DFT results

Q: What does HSE06@PBE give for a neutral Ga-on-In antisite in InGaZnO₄ in R3m, #160 (supercell size: 28 atoms)?
A: The calculated maximum gap around the Fermi energy is 2.983 eV and the calculated electronic gap between occupied and empty levels is 2.983 eV.
As measured, undoped InGaZnO4 (R-3m) has a band gap of 3.27 eV (powder, optical gap).

Q: What does GGA-PBE give for a Bi atom occupying a Te lattice site in WMoS₃Te in P3m1, #156 (1 out of 4)?
A: The calculated maximum gap around the Fermi energy is 0.301 eV and the calculated electronic gap between occupied and empty levels is 0.000 eV.

Q: What does HSE06@PBE give for anatase HfO2 in I41/amd?
A: The calculated maximum gap around the Fermi energy is 6.296 eV and the calculated electronic gap between occupied and empty levels is 6.296 eV.
In the lab, HfO2 (phase not stated) shows a band gap of 5.68 eV.

Task: estimate the GGA-PBE result for a Si atom occupying an Al lattice site (site 2 of 2) in GaAl₂N₃ in P3m1, #156 (1 out of 8).
Answer: calculated maximum gap around the Fermi energy 2.883 eV and calculated electronic gap between occupied and empty levels 0.000 eV
When GaAl2N3 (alloy, P63mc) is measured, the band gap is 4.87 eV (film, optical transmittance and reflectance).